BiAlBr6 (P-1): theory against experiment

Volume: calculated: r2SCAN+rVV10 32.52 Å³/atom | measured: 33.22 Å³/atom (diffraction)